First-principles data

Calculations on GeC (R-3m) with OFR2 yield a cell volume per atom of 12.3 Å³/atom. With r²SCAN+D3(BJ), we obtain for Ca2OsO6 (P-3) a cell volume per atom of 11.5 Å³/atom. Calculations on Ti2PtN (R-3m) with BEEF-vdW yield a cell volume per atom of 12.9 Å³/atom. With PBEsol, we obtain for Au2Al (P-62m) a cell volume per atom of 16.3 Å³/atom. Calculations on WTaRuNi (Pmmm) with PET-OMat-S (machine-learned potential) yield a cell volume per atom of 14.6 Å³/atom. With HSE06, we obtain for Ru2Cu3 (I4/mmm) a cell volume per atom of 12.6 Å³/atom. With r2SCAN, we obtain for InGa3Al2As6 (P3m1) a cell volume per atom of 23.7 Å³/atom. With AM05, we obtain for W2Al2S7O (Imm2) a cell volume per atom of 17.8 Å³/atom. With LDA, we obtain for Ca2AsI (R-3m) a cell volume per atom of 28.5 Å³/atom. Measurements on it find a volume of 31.10 Å³/atom (diffraction). With r2SCAN, we obtain for Na2TiO3 (Imm2) a cell volume per atom of 11.6 Å³/atom. With r2SCAN, we obtain for Hf2Zr2CN3 (Cmmm) a cell volume per atom of 12.1 Å³/atom. With r²SCAN-L, we obtain for Mg3ZnY2Si4 (Fmmm) a cell volume per atom of 19.2 Å³/atom.